Computed values

Ta₄C₃N in Pm-3m by GGA-PBEsol => mean atomic volume 11 Å^3/atom
Mo in Im-3m by PET-OMAD-S (machine-learned potential) => mean atomic volume 15 Å^3/atom [experiment: volume 15.58 Å³/atom (diffraction)]
tungsten molybdenum silicide (WMo₂Si₆) in C222 by GGA-PBE => mean atomic volume 14 Å^3/atom
thorium boride (ThB₁₂) in Fm-3m by PET-OMat-S (machine-learned potential) => mean atomic volume 8 Å^3/atom